First-principles data

Within PBEsol, BiNbTe₄ (space group P6̄m2) (remark: doubtful: it includes the strain energy of another functional's geometry) is found to have an E_f of -0.16 eV/atom.
Within LDA, CrGa4 (space group C2/m) is found to have an electronic density of states near the Fermi level (within about 0.4 eV) of 0.556 states/eV per atom and a highest spin magnetic moment among all atomic sites of 2.232 μ_B.
ordered Ga₀.₅Al₁.₅O₃ (space group Pm) (+2.4% biaxial strain in the (001) plane) was studied in HSE06@PBE, where its calculated minimum vertical band gap equals 4.728 eV. When Ga0.5Al1.5O3 (alloy, R-3c) is measured, the band gap is 7.88 eV (film, XPS energy-loss onset).
Within r2SCAN+rVV10, Ge₄IrNiPd₂ (space group Pm) is found to have an electronic density of states near the Fermi level (within about 0.2 eV) of 0.258 states/eV per atom.
GeSiTa (space group P3₂12) (+1% biaxial strain in the (11-20) plane) was studied in PBE, where its mean atomic volume equals 15.8 Å^3/atom.
Within r²SCAN, CdCs₄F₁₂Ni₃ (space group R3̄m) (+1.2% biaxial strain in the (0001) plane) is found to have a highest spin magnetic moment among all atomic sites of 1.749 μ_B, a strain energy of 1.012 meV/atom and a mean biaxial stress (tension positive) of 1.091 GPa.
Within MACE-MPA-0 (machine-learned potential), rutile TiO2 (space group P42/mnm) (on the lattice of MoO2) is found to have a polycrystalline shear modulus in the Voigt-Reuss-Hill approximation of 67.95 GPa, a polycrystalline Young's modulus (Hill) of 171.0 GPa, a C11 of 175.3 GPa, a C12 of 77.20 GPa, a C13 of 92.40 GPa and a C33 of 191.2 GPa. Experiment gives unstrained TiO2 (P42/mnm) a C33 of 480 GPa. Experiment gives unstrained TiO2 (rutile, P42/mnm) a shear modulus of 111.5 GPa (polycrystal, 298 K), a Young's modulus of 283 GPa (ceramic), a C11 of 270.1 GPa, a C12 of 177.96 GPa (single crystal, 298 K) and a C13 of 149 GPa (single crystal, 293 K).
SrCaRu2O6 (space group I-42m) (+1.5% uniaxial strain along [110]) was studied in PBEsol, where its a-axis length equals 5.498 angstrom, its cell length c equals 7.648 angstrom, its density equals 6.117 g cm⁻³, its nearest-neighbor distance averaged over all atoms equals 2.048 angstrom, its shortest O–neighbor distance in the first coordination shell equals 1.912 angstrom and its longest O bond length in the first coordination shell equals 2.004 angstrom.
Mo2ZrN3 (space group P-3m1) was studied in MACE-MPA-0 (machine-learned potential), where its wavenumber of the lowest-lying optical phonon at the Brillouin zone centre (negative if imaginary) equals -61.60 1/cm.
Within PBEsol, AlAsGaN (space group P3m1) (+3% uniaxial strain along [1-100]) (remark: doubtful) is found to have a strain energy of 3.995 meV/atom.
NbS₂Se₂Tl₃ (space group Fmm2) (-1.2% biaxial strain in the (001) plane) was studied in HSE06@PBE, where its calculated minimum vertical band gap equals 2.299 eV.
NaCrN2 (space group I-42d) (+1.6% biaxial strain in the (001) plane, other dimensions held) was studied in PBE, where its nearest-neighbor distance averaged over all atoms equals 1.977 angstrom, its shortest Cr–neighbor distance in the first coordination shell equals 1.782 angstrom and its longest Cr bond length in the first coordination shell equals 1.782 angstrom.